Simulation summary

r2SCAN meta-GGA predicts that the (111) surface of TiGaAl2 in P4/mmm has a surface formation energy of 0.87 J/m2.
r2SCAN meta-GGA predicts that Ir<sub>2</sub>Nb<sub>2</sub>Pr in I4/mmm has a mean atomic volume of 21.0 Å^3/atom.
GGA-PBEsol gives Bi<sub>2</sub>Ir<sub>2</sub>O<sub>7</sub> (bismuth iridate) in Fd-3m a mean atomic volume of 12.4 Å^3/atom.
r2SCAN+rVV10 predicts that In<sub>2</sub>TiO<sub>5</sub> (indium titanate) in Pnma has a shear modulus of 82 GPa and an elastic modulus of 216 GPa.
r2SCAN meta-GGA predicts that the (110) facet of TiAlLiO<sub>4</sub> in Imma (remark: may be polar) has a surface formation energy of 1.34 J/m2.
r2SCAN+rVV10 gives jadeite (NaAlSi2O6) in C2/c a mean atomic volume of 10.0 Å^3/atom. Experimentally, NaAlSi2O6 (C2/c) has a volume of 10.04 Å³/atom (232 K, diffraction).
HSE06 hybrid DFT gives ZnC<sub>4</sub>H<sub>2</sub>O<sub>4</sub>·2H<sub>2</sub>O in Cc a theoretical bandgap of 4.99 eV.
the study of a defect (r2SCAN, against HSE06's band edges) predicts that interstitial Cl (Cl<sub>i</sub>) in MoCa<sub>3</sub>O<sub>6</sub> in R-3 has a formation energy of the defect with the Fermi level at mid-gap, under growth conditions that favour it of 3.62 eV and an interstitial E<sub>f</sub> at E<sub>F</sub> = E<sub>g</sub>/2 (elemental chemical potential) of 2.00 eV.
HSE06 hybrid DFT gives In<sub>2</sub>Te<sub>3</sub> (diindium tritelluride) in Cc a theoretical direct gap E<sub>g</sub>^dir of 1.30 eV and a theoretical E<sub>g</sub>^SOC of 1.09 eV. In the lab, In2Te3 (F-43m) shows a smallest direct gap of 1.14 eV (298 K) and a band gap of 1.0 eV (298 K).
r2SCAN meta-GGA predicts that LaZnGa in P63/mmc has a mean atomic volume of 23.4 Å^3/atom.
r2SCAN meta-GGA gives the (010) surface of clinopyroxene ZnSiO3 in C2/c an ionisation energy of 7.37 eV.
DFT-LDA gives the (10-11) facet of Ti<sub>4</sub>ZnN<sub>3</sub> in P6<sub>3</sub>/mmc a surface formation energy of 2.23 J/m2.
HSE06 hybrid DFT gives TiZn<sub>7</sub>Cd<sub>24</sub>O<sub>32</sub> in Cm a theoretical bandgap of 0.00 eV.
r2SCAN meta-GGA gives Fe2Zn5 in P4/mbm a bulk modulus B of 104 GPa.
r2SCAN meta-GGA predicts that Pd<sub>2</sub>Mn in Cmmm has a magnetic moment of 0.00 μB/atom.
r2SCAN meta-GGA gives InCdMg<sub>6</sub> in P-6m2 a crystallographic density D<sub>x</sub> of 3.55 g cm⁻³, a ΔE vs. competing phases of 0 meV atom⁻¹, a cohesive energy of the solid of 1.81 eV per atom and a total DOS at the Fermi energy of 0.34 per eV per atom.
r2SCAN+rVV10 gives In<sub>3</sub>Se<sub>4</sub> in R-3m an elongation of the equilibrium morphology of 1, an equilibrium morphology flatness of 3.028, an area fraction of the dominant facet family in the Wulff shape of 61 %, a mean surface energy of the equilibrium morphology of 0.28 J/m2, a formation energy of a 5 nm nanoparticle of -0.586 eV per atom and a sphericity of the Wulff shape of 0.73.
r2SCAN meta-GGA predicts that the (1-11) surface of Tl2SiSe3 in P-1 has a surface formation energy of 0.13 J/m2.
r2SCAN meta-GGA gives Nb<sub>25</sub>Ba<sub>4</sub>O<sub>40</sub> in P2/m a bulk modulus B of 186 GPa.
r2SCAN meta-GGA predicts that Pt<sub>3</sub>NbTa<sub>2</sub> in Pmma has a formation energy of -0.70 eV per atom.
r2SCAN+rVV10 predicts that Bi<sub>2</sub>KCs<sub>2</sub>Br<sub>9</sub> in P-3m1 has a theoretical bandgap of 2.74 eV.
r2SCAN+rVV10 gives HfZnN<sub>2</sub> in P3m1 a formation energy of -1.23 eV per atom.
r2SCAN meta-GGA predicts that CoSi<sub>31</sub>B<sub>16</sub>P<sub>16</sub> in C2 (remark: the magnetic order is undecided) has a maximum atomic magnetic moment μ<sub>max</sub> of 1.06 Bohr magnetons, a magnetic polarization J of 0.01 T and an energy of the lowest non-ferromagnetic order relative to the ferromagnetic state of 0.0 meV per magnetic atom.
r2SCAN meta-GGA predicts that Nb<sub>3</sub>Al (triniobium aluminide) in Cmcm has a mean atomic volume of 17.4 Å^3/atom.